Relaxed structures from a DFT study of Ni on Hf's site in HfSiO4 (I41/amd)

They can include metastable forms and reference structures, such as a clean host or a free molecule. Learned potentials proposed many of the starting structures, and made any amorphous part.

A periodic cell (Hf15NiO64Si16), relaxed in DD-RSH-CAM with forces of up to 0.10 eV/Å left:
96
Lattice="6.5812 -6.5812 5.9708 6.5812 6.5812 5.9708 -6.5812 -6.5812 5.9708" pbc="T T T"
O -1.202 -1.649 2.636
O 1.201 -1.649 2.635
Si 0 -1.649 3.711
Hf 3.298 1.638 3.738
O 3.344 -2.85 4.164
O 3.344 -0.448 4.163
O -0.001 -2.848 4.795
O -0.001 -0.451 4.795
Hf 0.001 -4.921 5.24
Si 3.405 -1.649 5.254
O -4.498 -4.938 5.638
O -2.088 -4.937 5.65
O 4.499 -4.938 5.639
O 4.499 1.639 5.639
O 2.089 -4.937 5.651
O 2.089 1.638 5.651
O 2.14 -1.649 6.295
O 4.573 -1.649 6.383
Si -3.3 -4.939 6.72
Si 3.3 -4.939 6.72
Hf 0.001 -1.649 6.69
Si 3.3 1.641 6.72
Hf 6.58 4.933 6.698
O 0 -6.122 7.145
O 6.582 -6.004 7.129
O 0 -3.713 7.113
O 6.582 2.707 7.129
O 6.584 -3.52 7.221
O 6.584 0.223 7.22
Ni 6.587 -1.649 7.27
O -3.301 -6.143 7.8
O 3.301 -6.144 7.8
O -3.298 -3.735 7.794
O 3.298 -3.735 7.794
O 3.298 0.436 7.794
O 3.302 2.846 7.8
Hf -3.272 -8.231 8.221
Hf 3.271 -8.231 8.219
Si 0 -4.908 8.207
Si 6.582 -4.824 8.229
Hf 3.253 -1.649 8.178
Si 6.582 1.526 8.229
O -1.202 -8.231 8.599
O 1.201 -8.231 8.6
O -1.197 -1.65 8.615
O 1.199 -1.65 8.616
O 5.439 -1.649 8.641
O 7.727 -1.649 8.645
O -1.217 -4.867 9.261
O 1.217 -4.867 9.262
O 5.378 -4.888 9.305
O 7.786 -4.888 9.306
O 5.378 1.589 9.305
O 7.786 1.59 9.305
Si -0.001 -8.23 9.715
Hf 3.283 -4.943 9.706
Si 0.001 -1.649 9.712
Hf 3.283 1.645 9.706
Hf 9.88 1.645 9.708
Si 6.58 -1.649 9.818
O 3.235 -9.431 10.136
O 3.234 -7.03 10.135
O 3.321 -2.845 10.108
O 9.843 -2.846 10.108
O 3.321 -0.453 10.108
O 9.843 -0.452 10.108
O 0 -9.539 10.597
O 0 -6.92 10.594
O 6.58 -2.862 10.822
O 0.001 -2.85 10.794
O 0.001 -0.448 10.793
O 6.58 -0.436 10.823
Hf 0 -11.451 11.155
Si 3.173 -8.23 11.226
Hf 0 -5.01 11.156
Hf 6.582 -4.959 11.212
Si 3.294 -1.649 11.195
Si 9.869 -1.649 11.195
O 2.083 -4.942 11.609
O 4.493 -4.943 11.62
O 4.437 -8.23 12.267
O 2.083 -1.649 12.261
O 4.498 -1.649 12.271
O 8.664 -1.649 12.27
O 11.08 -1.649 12.261
O 2.003 -8.23 12.357
Si 3.282 -4.941 12.69
Hf 6.582 -1.65 12.763
O 6.581 -6.167 13.085
O 6.581 -3.758 13.114
O 3.283 -6.145 13.765
O 3.28 -3.736 13.77
Hf 3.33 -8.23 14.154
Si 6.582 -4.971 14.177
O 5.365 -5.01 15.232
O 7.798 -5.01 15.232

A periodic cell (Hf15NiO64Si16, charge -1, net moment 3 μB), relaxed in DD-RSH-CAM with forces of up to 0.33 eV/Å left:
96
Lattice="6.5812 -6.5812 5.9708 6.5812 6.5812 5.9708 -6.5812 -6.5812 5.9708" pbc="T T T"
O -1.203 -1.65 2.663
O 1.202 -1.649 2.66
Si 0.001 -1.64 3.738
Hf 3.297 1.652 3.729
O 3.3 -2.848 4.147
O 3.29 -0.443 4.144
O 0.004 -2.847 4.807
O 0.004 -0.422 4.792
Hf 0 -4.931 5.228
Si 3.298 -1.643 5.237
O -4.488 -4.954 5.641
O 4.49 -4.961 5.638
O -2.084 -4.932 5.644
O 2.085 -4.934 5.642
O 2.082 1.64 5.638
O 4.491 1.64 5.641
O 2.062 -1.644 6.282
O 4.46 -1.643 6.335
Si -3.287 -4.941 6.719
Si 3.291 -4.942 6.716
Hf -0.005 -1.642 6.73
Si 3.289 1.641 6.714
Hf 6.581 4.91 6.722
Ni 6.431 -1.541 6.903
O 6.571 -3.744 7.022
O 6.586 -6.152 7.148
O 0.005 -6.133 7.132
O 0.003 -3.732 7.143
O 6.561 0.475 7.118
O 6.589 2.863 7.153
O -3.297 -6.15 7.786
O 3.299 -6.148 7.788
O -3.266 -3.749 7.801
O 3.276 -3.743 7.794
O 3.283 0.447 7.799
O 3.289 2.852 7.785
Hf -3.307 -8.225 8.207
Hf 3.301 -8.227 8.208
Si 0.005 -4.937 8.216
Si 6.582 -4.878 8.168
Hf 3.328 -1.648 8.195
Si 6.58 1.637 8.21
O -1.212 -8.183 8.575
O 1.21 -8.187 8.581
O -1.204 -1.658 8.622
O 1.212 -1.657 8.633
O 5.351 -1.652 8.715
O 7.873 -1.637 8.783
O -1.201 -4.967 9.287
O 1.212 -4.956 9.285
O 5.382 -4.9 9.261
O 7.783 -4.891 9.261
O 7.787 1.642 9.291
O 5.379 1.654 9.295
Si -0.005 -8.121 9.619
Hf 3.293 -4.938 9.7
Si -0.002 -1.683 9.697
Si 6.594 -1.641 9.717
Hf 3.294 1.64 9.701
Hf 9.87 1.638 9.704
O 3.274 -9.43 10.111
O 3.294 -7.026 10.114
O 3.273 -2.862 10.126
O 9.916 -2.867 10.135
O 3.279 -0.437 10.128
O 9.921 -0.425 10.136
O -0.119 -9.547 10.485
O 0.023 -7.06 10.761
O 0 -2.882 10.781
O 6.571 -2.845 10.809
O -0.007 -0.476 10.786
O 6.566 -0.434 10.806
Hf 0.006 -11.604 11.24
Si 3.276 -8.229 11.211
Hf 0.004 -4.994 11.229
Hf 6.584 -4.926 11.18
Si 3.283 -1.65 11.188
Si 9.891 -1.647 11.185
O 2.098 -4.937 11.616
O 4.506 -4.935 11.609
O 4.529 -8.226 12.239
O 2.119 -8.246 12.306
O 4.485 -1.65 12.262
O 2.078 -1.648 12.269
O 8.678 -1.644 12.251
O 11.085 -1.649 12.281
Si 3.303 -4.935 12.688
Hf 6.584 -1.638 12.651
O 6.575 -6.134 13.11
O 6.599 -3.723 13.119
O 3.322 -6.125 13.775
O 3.298 -3.724 13.758
Hf 3.238 -8.231 14.147
Si 6.6 -4.933 14.184
O 7.799 -4.963 15.26
O 5.4 -4.891 15.274

A periodic cell (Hf15NiO64Si16, charge +2, net moment 4 μB), relaxed in HSE06 with forces of up to 0.15 eV/Å left:
96
Lattice="6.5812 -6.5812 5.9708 6.5812 6.5812 5.9708 -6.5812 -6.5812 5.9708" pbc="T T T"
O -1.197 -1.664 2.655
O 1.225 -1.641 2.681
Si -0.002 -1.654 3.74
Hf 3.314 1.622 3.746
O 3.365 -2.85 4.156
O 3.34 -0.437 4.177
O -0.023 -2.848 4.845
O -0.027 -0.453 4.832
Hf 0 -4.944 5.237
Si 3.392 -1.653 5.245
O -2.097 -4.907 5.648
O 2.096 -4.885 5.628
O 2.101 1.632 5.645
O 4.538 1.612 5.643
O -4.542 -4.865 5.687
O 4.545 -4.895 5.662
O 2.15 -1.662 6.31
O 4.614 -1.623 6.339
Si -3.299 -4.906 6.738
Si 3.305 -4.905 6.709
Hf 0.111 -1.67 6.69
Si 3.319 1.629 6.722
Hf 6.613 4.93 6.74
O 0.036 -6.146 7.119
O 6.582 -6.106 7.117
O -0.027 -3.725 7.146
Ni 6.36 -1.439 7.129
O 6.53 0.414 7.119
O 6.594 2.836 7.126
O 6.556 -3.616 7.214
O -3.286 -6.136 7.803
O 3.295 -6.128 7.76
O -3.322 -3.713 7.847
O 3.33 -3.697 7.799
O 3.323 0.42 7.802
O 3.331 2.845 7.792
Hf -3.267 -8.217 8.226
Hf 3.316 -8.221 8.16
Si 0.016 -4.952 8.208
Si 6.568 1.643 8.225
Si 6.586 -4.99 8.262
Hf 3.293 -1.628 8.253
O 1.239 -8.335 8.532
O -1.172 -1.659 8.573
O 1.231 -1.667 8.61
O 7.777 -1.67 8.551
O -1.179 -8.115 8.658
O 5.343 -1.605 8.765
O -1.168 -5.028 9.325
O 1.226 -4.901 9.283
O 5.368 -4.928 9.294
O 7.809 -4.94 9.289
O 5.366 1.644 9.305
O 7.784 1.643 9.288
Si 0.062 -8.426 9.626
Hf 3.29 -4.899 9.688
Si 0.022 -1.668 9.686
Si 6.636 -1.657 9.742
Hf 3.283 1.659 9.708
Hf 9.871 1.667 9.699
O 3.281 -6.972 10.011
O 3.138 -9.414 10.088
O 3.293 -2.838 10.14
O 9.928 -2.86 10.154
O 3.26 -0.411 10.152
O 9.906 -0.43 10.152
O -0.073 -9.653 10.578
O 0.512 -7.161 10.716
O 0.006 -2.875 10.771
O 6.643 -2.877 10.792
O 0.015 -0.484 10.781
O 6.671 -0.44 10.794
Hf -0.001 -11.585 11.111
Si 3.022 -8.142 11.061
Hf 0.03 -4.878 11.19
Hf 6.583 -4.948 11.232
Si 3.303 -1.628 11.221
Si 9.914 -1.644 11.225
O 4.499 -4.966 11.619
O 2.079 -4.939 11.617
O 1.396 -7.815 11.653
O 3.959 -8.222 12.334
O 8.692 -1.651 12.267
O 2.093 -1.647 12.301
O 4.527 -1.635 12.285
O 11.129 -1.643 12.284
Si 3.289 -4.949 12.704
Hf 6.609 -1.648 12.685
O 6.593 -6.194 13.07
O 6.549 -3.756 13.118
O 3.209 -6.157 13.792
O 3.317 -3.725 13.775
Si 6.574 -4.996 14.165
Hf 3.354 -8.217 14.314
O 5.35 -5.089 15.216
O 7.801 -5.041 15.222

A periodic cell (Hf15NiO64Si16, charge +1, net moment 3 μB), relaxed in HSE06 with forces of up to 0.14 eV/Å left:
96
Lattice="6.5812 -6.5812 5.9708 6.5812 6.5812 5.9708 -6.5812 -6.5812 5.9708" pbc="T T T"
O -1.197 -1.669 2.654
O 1.224 -1.645 2.684
Si -0.005 -1.652 3.742
Hf 3.295 1.624 3.745
O 3.348 -2.846 4.153
O 3.321 -0.437 4.173
O -0.033 -2.844 4.848
O -0.038 -0.453 4.833
Hf -0.004 -4.939 5.226
Si 3.374 -1.649 5.247
O 2.076 -4.881 5.633
O 4.503 -4.925 5.629
O 2.094 1.633 5.648
O 4.525 1.615 5.641
O -4.509 -4.893 5.656
O -2.085 -4.903 5.652
O 2.125 -1.657 6.308
O 4.575 -1.626 6.343
Si -3.296 -4.908 6.734
Si 3.295 -4.907 6.704
Hf 0.091 -1.657 6.705
Si 3.313 1.63 6.722
Hf 6.615 4.948 6.747
O 0.038 -6.139 7.12
O 6.586 -6.096 7.147
O 6.577 -3.621 7.135
Ni 6.368 -1.681 7.124
O 6.526 0.357 7.109
O 6.595 2.815 7.129
O -0.033 -3.715 7.158
O -3.288 -6.136 7.802
O 3.296 -6.128 7.76
O -3.313 -3.713 7.841
O 3.312 -3.699 7.794
O 3.305 0.421 7.802
O 3.327 2.848 7.788
Hf -3.269 -8.215 8.229
Hf 3.321 -8.22 8.158
Si 0.016 -4.947 8.217
Si 6.593 -4.865 8.208
Hf 3.298 -1.63 8.244
Si 6.567 1.579 8.199
O 1.243 -8.324 8.527
O 1.231 -1.655 8.62
O 7.809 -1.656 8.592
O -1.172 -1.648 8.593
O -1.178 -8.092 8.656
O 5.354 -1.65 8.759
O -1.169 -5.033 9.332
O 1.23 -4.904 9.288
O 5.384 -4.885 9.294
O 7.798 -4.917 9.298
O 5.366 1.623 9.296
O 7.779 1.624 9.282
Si 0.065 -8.404 9.62
Hf 3.309 -4.895 9.683
Si 0.024 -1.655 9.706
Si 6.647 -1.65 9.743
Hf 3.278 1.649 9.708
Hf 9.871 1.663 9.701
O 3.3 -6.971 10.01
O 3.155 -9.414 10.084
O 3.288 -2.841 10.141
O 3.285 -0.42 10.145
O 9.937 -2.862 10.157
O 9.901 -0.433 10.151
O -0.09 -9.63 10.561
O 0.541 -7.16 10.72
O 0.011 -2.871 10.783
O 6.652 -2.86 10.809
O 0.018 -0.465 10.799
O 6.649 -0.433 10.796
Si 3.037 -8.143 11.057
Hf -0.008 -11.531 11.181
Hf 0.027 -4.898 11.222
Hf 6.585 -4.941 11.205
Si 3.306 -1.631 11.22
Si 9.918 -1.644 11.224
O 1.417 -7.833 11.647
O 4.504 -4.962 11.618
O 2.088 -4.941 11.616
O 3.976 -8.222 12.332
O 2.097 -1.643 12.301
O 4.526 -1.639 12.288
O 8.694 -1.645 12.263
O 11.129 -1.641 12.287
Si 3.295 -4.947 12.703
Hf 6.607 -1.644 12.681
O 6.589 -6.184 13.077
O 6.548 -3.746 13.123
O 3.225 -6.156 13.788
O 3.317 -3.721 13.771
Si 6.572 -4.985 14.177
Hf 3.348 -8.217 14.316
O 5.345 -5.073 15.223
O 7.8 -5.022 15.232

A periodic cell (Hf15NiO64Si16, net moment 2 μB), relaxed in HSE06 with forces of up to 0.22 eV/Å left:
96
Lattice="6.5812 -6.5812 5.9708 6.5812 6.5812 5.9708 -6.5812 -6.5812 5.9708" pbc="T T T"
O -1.207 -1.65 2.66
O 1.216 -1.653 2.659
Si 0.005 -1.639 3.736
Hf 3.286 1.642 3.729
O 3.34 -2.856 4.157
O 3.311 -0.437 4.157
O 0.004 -2.844 4.822
O 0.005 -0.421 4.803
Hf -0.001 -4.92 5.232
Si 3.36 -1.645 5.247
O -4.498 -4.976 5.632
O 4.494 -4.955 5.637
O -2.079 -4.933 5.641
O 2.073 -4.936 5.643
O 4.491 1.646 5.646
O 2.066 1.655 5.633
O 4.561 -1.663 6.34
O 2.113 -1.645 6.3
Si -3.294 -4.947 6.716
Si 3.286 -4.939 6.718
Hf 0.001 -1.642 6.717
Si 3.276 1.651 6.717
Hf 6.585 4.918 6.722
Ni 6.576 -1.516 6.92
O 6.57 -3.685 7.028
O -0.008 -6.142 7.125
O 6.578 -6.135 7.146
O -0.001 -3.723 7.149
O 6.578 0.443 7.128
O 6.578 2.85 7.134
O -3.299 -6.156 7.797
O 3.298 -6.152 7.794
O -3.277 -3.738 7.793
O 3.27 -3.734 7.798
O 3.26 0.448 7.803
O 3.28 2.865 7.795
Hf -3.293 -8.228 8.218
Hf 3.308 -8.223 8.213
Si -0.005 -4.944 8.218
Si 6.576 -4.854 8.164
Hf 3.303 -1.648 8.185
Si 6.578 1.637 8.214
O -1.207 -8.204 8.618
O 1.222 -8.172 8.588
O -1.209 -1.658 8.615
O 1.214 -1.658 8.621
O 5.376 -1.616 8.64
O 7.795 -1.631 8.655
O -1.211 -4.981 9.3
O 1.204 -4.983 9.299
O 5.371 -4.887 9.263
O 7.784 -4.88 9.26
O 5.366 1.657 9.294
O 7.787 1.653 9.295
Si 0.022 -8.181 9.656
Hf 3.288 -4.936 9.702
Si 0 -1.686 9.696
Si 6.584 -1.629 9.714
Hf 3.301 1.649 9.708
Hf 9.865 1.641 9.702
O 3.253 -9.434 10.126
O 3.266 -7.016 10.125
O 3.302 -2.855 10.112
O 9.874 -2.861 10.11
O 3.295 -0.433 10.111
O 9.868 -0.436 10.112
O 0.182 -9.604 10.498
O -0.004 -2.894 10.779
O 6.572 -2.843 10.784
O 0.005 -0.474 10.782
O 6.582 -0.417 10.785
O -0.011 -7.136 10.857
Hf -0.012 -11.604 11.233
Si 3.227 -8.224 11.217
Hf -0.006 -4.989 11.219
Hf 6.577 -4.929 11.172
Si 3.288 -1.644 11.191
Si 9.877 -1.648 11.187
O 2.08 -4.93 11.609
O 4.505 -4.939 11.606
O 2.039 -8.231 12.324
O 4.479 -8.224 12.264
O 2.075 -1.65 12.267
O 4.498 -1.638 12.272
O 8.663 -1.648 12.26
O 11.088 -1.647 12.269
Si 3.29 -4.935 12.686
Hf 6.58 -1.632 12.667
O 6.59 -6.145 13.104
O 6.561 -3.712 13.105
O 3.29 -6.142 13.765
O 3.293 -3.72 13.763
Hf 3.284 -8.23 14.154
Si 6.548 -4.931 14.171
O 5.351 -4.975 15.256
O 7.765 -4.89 15.263

A periodic cell (Hf15NiO64Si16, charge -1, net moment 1 μB), relaxed in HSE06 with forces of up to 0.14 eV/Å left:
96
Lattice="6.5812 -6.5812 5.9708 6.5812 6.5812 5.9708 -6.5812 -6.5812 5.9708" pbc="T T T"
O -1.209 -1.648 2.657
O 1.214 -1.646 2.657
Si 0.002 -1.643 3.734
Hf 3.299 1.65 3.729
O 3.305 -2.855 4.147
O 3.31 -0.438 4.143
O 0.007 -2.858 4.802
O 0.006 -0.423 4.798
Hf 0.001 -4.93 5.227
Si 3.331 -1.645 5.243
O 4.497 -4.963 5.634
O -4.497 -4.944 5.638
O -2.075 -4.938 5.642
O 2.078 -4.933 5.639
O 2.074 1.635 5.639
O 4.496 1.65 5.634
O 2.074 -1.641 6.284
O 4.506 -1.648 6.337
Si -3.287 -4.939 6.716
Si 3.291 -4.941 6.715
Hf 0 -1.646 6.721
Si 3.291 1.641 6.713
Hf 6.581 4.914 6.719
O 6.588 -6.156 7.145
O 0.006 -6.146 7.146
O 0.002 -3.724 7.125
O 6.572 -3.727 7.055
Ni 6.491 -1.629 7.051
O 6.564 0.434 7.107
O 6.59 2.859 7.155
O -3.295 -6.156 7.787
O 3.292 -6.155 7.788
O -3.274 -3.738 7.797
O 3.286 -3.736 7.793
O 3.283 0.441 7.8
O 3.292 2.858 7.785
Hf -3.304 -8.228 8.209
Hf 3.301 -8.229 8.208
Si 0.004 -4.926 8.215
Si 6.583 -4.889 8.18
Hf 3.319 -1.65 8.184
Si 6.582 1.61 8.199
O -1.216 -8.218 8.575
O 1.221 -8.233 8.587
O -1.218 -1.661 8.617
O 1.211 -1.656 8.623
O 5.322 -1.651 8.744
O 7.833 -1.643 8.728
O -1.216 -4.919 9.277
O 1.224 -4.909 9.276
O 5.375 -4.913 9.272
O 7.792 -4.906 9.271
O 5.376 1.639 9.293
O 7.793 1.627 9.288
Si -0.002 -8.139 9.629
Hf 3.287 -4.935 9.699
Si -0.007 -1.672 9.694
Si 6.587 -1.643 9.733
Hf 3.299 1.642 9.701
Hf 9.864 1.643 9.705
O 3.282 -9.439 10.109
O 3.285 -7.019 10.109
O 3.266 -2.867 10.124
O 9.89 -2.866 10.124
O 3.266 -0.427 10.125
O 9.902 -0.423 10.123
O -0.118 -9.521 10.552
O 0.021 -6.957 10.646
O -0.001 -2.87 10.788
O 6.585 -2.857 10.813
O -0.009 -0.452 10.777
O 6.58 -0.427 10.812
Hf 0.005 -11.574 11.239
Si 3.266 -8.229 11.207
Hf 0.003 -4.982 11.226
Hf 6.583 -4.932 11.185
Si 3.28 -1.648 11.187
Si 9.884 -1.645 11.183
O 2.09 -4.938 11.612
O 4.512 -4.933 11.608
O 4.526 -8.223 12.241
O 2.092 -8.247 12.295
O 2.072 -1.646 12.273
O 4.494 -1.649 12.26
O 8.669 -1.641 12.257
O 11.089 -1.648 12.275
Si 3.3 -4.935 12.686
Hf 6.585 -1.643 12.665
O 6.574 -6.147 13.114
O 6.595 -3.724 13.106
O 3.325 -6.134 13.774
O 3.291 -3.72 13.76
Hf 3.243 -8.232 14.138
Si 6.6 -4.931 14.183
O 7.806 -4.952 15.262
O 5.389 -4.892 15.271

A periodic cell (Hf15NiO64Si16, charge -1, net moment 3 μB), relaxed in HSE06:
96
Lattice="6.5812 -6.5812 5.9708 6.5812 6.5812 5.9708 -6.5812 -6.5812 5.9708" pbc="T T T"
O -1.218 -1.645 2.657
O 1.217 -1.646 2.658
Si -0.001 -1.651 3.726
Hf 3.302 1.648 3.73
O 3.318 -2.857 4.157
O 3.331 -0.437 4.151
O -0.001 -2.864 4.798
O -0.001 -0.445 4.813
Hf 0 -4.945 5.21
Si 3.363 -1.645 5.243
O -4.495 -4.952 5.637
O 4.497 -4.95 5.636
O -2.075 -4.937 5.639
O 2.077 -4.938 5.639
O 2.074 1.643 5.644
O 4.491 1.662 5.63
O 2.11 -1.644 6.291
O 4.549 -1.641 6.347
Si -3.289 -4.94 6.717
Si 3.29 -4.94 6.715
Hf 0 -1.65 6.712
Si 3.291 1.648 6.715
Hf 6.583 4.92 6.706
Ni 6.587 -1.763 6.89
O 6.58 -6.151 7.136
O 0.001 -6.144 7.145
O 0.001 -3.72 7.104
O 6.583 -3.735 7.125
O 6.583 0.384 7.085
O 6.58 2.838 7.151
O -3.284 -6.153 7.793
O 3.286 -6.152 7.792
O -3.3 -3.729 7.789
O 3.299 -3.729 7.789
O 3.279 0.442 7.796
O 3.3 2.86 7.794
Hf -3.278 -8.228 8.216
Hf 3.277 -8.229 8.218
Si 0.001 -4.913 8.207
Si 6.582 -4.932 8.21
Hf 3.314 -1.645 8.186
Si 6.582 1.575 8.178
O -1.206 -8.272 8.612
O 1.207 -8.27 8.611
O 5.369 -1.673 8.65
O 7.791 -1.676 8.646
O -1.212 -1.645 8.616
O 1.212 -1.647 8.616
O -1.229 -4.859 9.254
O 1.231 -4.859 9.254
O 5.37 -4.943 9.292
O 7.793 -4.946 9.293
O 5.373 1.61 9.277
O 7.789 1.613 9.279
Si 0 -8.197 9.718
Hf 3.281 -4.932 9.703
Si 6.581 -1.659 9.714
Si 0 -1.639 9.702
Hf 3.292 1.646 9.702
Hf 9.868 1.647 9.7
O 3.264 -9.439 10.128
O 3.251 -7.017 10.122
O 3.304 -2.855 10.116
O 9.859 -2.856 10.116
O 3.298 -0.432 10.115
O 9.864 -0.432 10.116
O 0.001 -6.864 10.563
O 0.002 -9.388 10.817
O 6.582 -2.867 10.792
O -0.001 -2.844 10.789
O 0 -0.417 10.773
O 6.584 -0.444 10.785
Hf 0.004 -11.463 11.213
Si 3.217 -8.226 11.213
Hf 0 -4.977 11.202
Hf 6.582 -4.943 11.197
Si 3.292 -1.644 11.191
Si 9.87 -1.644 11.191
O 2.091 -4.917 11.601
O 4.508 -4.941 11.617
O 2.031 -8.221 12.318
O 4.468 -8.224 12.263
O 2.082 -1.644 12.268
O 4.505 -1.644 12.268
O 8.659 -1.645 12.269
O 11.081 -1.643 12.269
Si 3.29 -4.932 12.686
Hf 6.581 -1.653 12.706
O 6.581 -6.153 13.113
O 6.582 -3.737 13.095
O 3.301 -6.139 13.767
O 3.284 -3.721 13.765
Hf 3.27 -8.227 14.159
Si 6.582 -4.934 14.185
O 5.37 -4.915 15.26
O 7.794 -4.917 15.259

A periodic cell (Hf15NiO64Si16, charge -2, net moment 2 μB), relaxed in HSE06 with forces of up to 0.21 eV/Å left:
96
Lattice="6.5812 -6.5812 5.9708 6.5812 6.5812 5.9708 -6.5812 -6.5812 5.9708" pbc="T T T"
O -1.213 -1.646 2.657
O 1.221 -1.646 2.657
Si 0.004 -1.645 3.724
Hf 3.3 1.651 3.727
O 3.308 -2.855 4.146
O 3.308 -0.435 4.147
O 0.006 -2.86 4.794
O 0.006 -0.431 4.795
Hf 0.001 -4.936 5.227
Si 3.332 -1.645 5.242
O -4.493 -4.942 5.633
O -2.074 -4.933 5.644
O 2.075 -4.93 5.645
O 4.494 -4.945 5.632
O 2.077 1.64 5.644
O 4.492 1.655 5.631
O 2.071 -1.644 6.277
O 4.495 -1.644 6.343
Si -3.291 -4.936 6.715
Si 3.293 -4.935 6.714
Hf 0.002 -1.648 6.721
Si 3.293 1.645 6.715
Hf 6.583 4.938 6.701
Ni 6.523 -1.645 7.038
O 0.001 -6.137 7.146
O 0.002 -3.721 7.117
O 6.57 -3.722 7.108
O 6.57 0.433 7.106
O 6.585 -6.157 7.158
O 6.585 2.866 7.156
O -3.295 -6.151 7.788
O 3.296 -6.149 7.787
O -3.286 -3.733 7.795
O 3.292 -3.731 7.794
O 3.292 0.442 7.796
O 3.296 2.859 7.789
Hf -3.276 -8.224 8.214
Hf 3.281 -8.224 8.212
Si 0.001 -4.918 8.214
Si 6.58 -4.906 8.194
Hf 3.325 -1.647 8.185
Si 6.58 1.616 8.193
O -1.211 -8.228 8.591
O 1.217 -8.228 8.592
O -1.215 -1.645 8.619
O 1.214 -1.645 8.62
O 5.324 -1.645 8.749
O 7.838 -1.645 8.743
O -1.227 -4.884 9.261
O 1.23 -4.884 9.261
O 5.372 -4.923 9.292
O 7.792 -4.918 9.288
O 5.373 1.633 9.292
O 7.791 1.629 9.288
Si 0.004 -8.227 9.703
Hf 3.284 -4.933 9.697
Si -0.002 -1.645 9.704
Si 6.587 -1.645 9.742
Hf 3.285 1.643 9.704
Hf 9.88 1.64 9.704
O 3.284 -9.436 10.113
O 3.283 -7.017 10.114
O 3.275 -2.865 10.129
O 9.887 -2.866 10.129
O 3.275 -0.426 10.127
O 9.887 -0.425 10.128
O 0.001 -9.537 10.595
O 0.001 -6.916 10.593
O 0 -2.86 10.784
O 6.584 -2.86 10.823
O 0 -0.43 10.782
O 6.584 -0.43 10.822
Hf 0 -11.444 11.21
Si 3.262 -8.227 11.211
Hf -0.001 -5.008 11.204
Hf 6.582 -4.935 11.191
Si 3.285 -1.645 11.189
Si 9.879 -1.645 11.188
O 2.09 -4.929 11.604
O 4.505 -4.938 11.615
O 4.527 -8.225 12.24
O 2.103 -8.225 12.312
O 2.083 -1.646 12.277
O 4.5 -1.646 12.262
O 8.666 -1.646 12.263
O 11.083 -1.645 12.275
Si 3.29 -4.936 12.686
Hf 6.584 -1.643 12.712
O 6.583 -6.151 13.086
O 6.582 -3.736 13.114
O 3.295 -6.137 13.768
O 3.286 -3.721 13.76
Hf 3.244 -8.228 14.145
Si 6.583 -4.953 14.184
O 5.355 -4.986 15.232
O 7.811 -4.986 15.231

A periodic cell (Hf15NiO64Si16, charge +2), relaxed in DD-RSH-CAM with forces of up to 0.14 eV/Å left:
96
Lattice="6.5812 -6.5812 5.9708 6.5812 6.5812 5.9708 -6.5812 -6.5812 5.9708" pbc="T T T"
O -1.193 -1.654 2.658
O 1.216 -1.639 2.666
Si 0.004 -1.646 3.734
Hf 3.289 1.623 3.744
O 3.4 -2.838 4.164
O 3.386 -0.445 4.184
O 0.002 -2.828 4.843
O -0.001 -0.46 4.829
Hf -0.004 -4.922 5.236
Si 3.481 -1.65 5.255
O 2.087 -4.888 5.635
O 4.497 -4.933 5.625
O 2.106 1.627 5.644
O 4.524 1.624 5.641
O -4.511 -4.899 5.658
O -2.097 -4.899 5.66
O 2.225 -1.655 6.312
O 4.673 -1.624 6.382
Si -3.305 -4.907 6.737
Si 3.3 -4.914 6.705
Hf 0.185 -1.655 6.686
Si 3.317 1.63 6.72
Hf 6.614 4.965 6.75
O 0.03 -6.126 7.117
O 6.58 -5.999 7.135
O 6.584 2.739 7.121
O -0.004 -3.706 7.152
O 6.543 -3.496 7.199
Ni 6.424 -1.623 7.233
O 6.475 0.267 7.189
O -3.297 -6.129 7.808
O 3.303 -6.124 7.768
O -3.315 -3.717 7.843
O 3.314 -3.71 7.793
O 3.315 0.424 7.798
O 3.325 2.84 7.789
Hf -3.265 -8.218 8.226
Hf 3.303 -8.224 8.165
Si 0.015 -4.936 8.207
Si 6.578 -4.797 8.222
Hf 3.293 -1.634 8.239
Si 6.554 1.549 8.229
O 1.22 -8.317 8.521
O 7.737 -1.623 8.503
O -1.174 -8.113 8.63
O 1.246 -1.655 8.623
O -1.14 -1.649 8.58
O 5.436 -1.65 8.681
O -1.168 -4.995 9.314
O 1.215 -4.902 9.287
O 5.383 -4.871 9.307
O 7.783 -4.883 9.299
O 5.364 1.627 9.316
O 7.768 1.607 9.291
Si 0.049 -8.422 9.605
Hf 3.303 -4.91 9.689
Si 0.04 -1.654 9.703
Hf 3.268 1.651 9.711
Hf 9.874 1.663 9.702
Si 6.674 -1.643 9.765
O 3.192 -6.989 10.033
O 3.089 -9.409 10.088
O 3.322 -2.831 10.127
O 9.914 -2.848 10.149
O 3.324 -0.44 10.13
O 9.882 -0.448 10.143
O -0.093 -9.663 10.511
O 0.462 -7.199 10.734
O 0.019 -2.86 10.781
O 6.66 -2.848 10.791
O 0.023 -0.48 10.8
O 6.644 -0.435 10.784
Hf -0.016 -11.543 11.145
Si 2.947 -8.162 11.07
Hf 6.583 -4.951 11.208
Hf 0.019 -4.877 11.187
Si 3.31 -1.636 11.217
Si 9.914 -1.644 11.225
O 2.073 -4.953 11.629
O 4.486 -4.971 11.621
O 1.276 -7.87 11.684
O 3.877 -8.222 12.328
O 2.097 -1.643 12.284
O 4.52 -1.643 12.283
O 8.699 -1.642 12.264
O 11.123 -1.642 12.283
Si 3.285 -4.954 12.707
Hf 6.602 -1.644 12.696
O 6.606 -6.193 13.07
O 6.551 -3.767 13.113
O 3.229 -6.154 13.795
O 3.303 -3.732 13.775
Si 6.574 -4.999 14.167
Hf 3.419 -8.219 14.312
O 5.351 -5.097 15.208
O 7.794 -5.047 15.221
